DFT results

* B9 C3 N8 (C2/m): r2SCAN E_form -1.06 eV/atom
* CsTi4Ru10Al4Sb2 (I4/mmm): r2SCAN net spin moment 0.00 Bohr magnetons per atom
* O6 Th2 Zr1 (C2/c): r2SCAN bulk elastic modulus 148 GPa
* Ba4 Ir1 O7 (Pc): r2SCAN mean atomic volume 17.1 Å³/atom
* N4 Y1 Zr3 (10-10) surface (P63/mmc): r2SCAN E_vac − E_F 2.55 eV
* mikasaite (ferric sulfate): r²SCAN+rVV10 site magnetic moment (max.) 3.98 μ_B, saturation magnetization 0.00 T, energy advantage of parallel spin alignment over the best alternative arrangement -28 meV per magnetic atom; vs lab value: Fe2(SO4)3 (monoclinic, P21/c): ordered moment 4.52 μB (for Fe, neutron diffraction)
* Fe1 In15 P16 (I-43m): HSE06 computed E_g^SOC 1.30 eV
* Na2LiAlH6 (P21/c): r2SCAN bulk elastic modulus 37 GPa
* Cl3 I1 Li12 O4 (1 0 0) surface (Im-3m): r2SCAN surface energy per unit area 0.41 J m-2
* Ba2 Bi2 O5 (Pnnm): r²SCAN+U bulk elastic modulus 62 GPa
* monoclinic samarium oxide: r2SCAN mean atomic volume 15.0 Å³/atom; vs lab value: volume 14.97 Å³/atom (diffraction)
* Ga12 O17 S1 (Cm): r2SCAN computed E_g^SOC 2.40 eV